First-principles data

crystal  symmetry  case  method  calculated bandgap energy [eV]  experiment
(10-10) 4H-silicon carbide surface  P63mc, No. 186  slab thickness 10.7 Å, H-passivated  HSE06  3.58  bulk SiC (4H polytype, P63mc): band gap 3.26 eV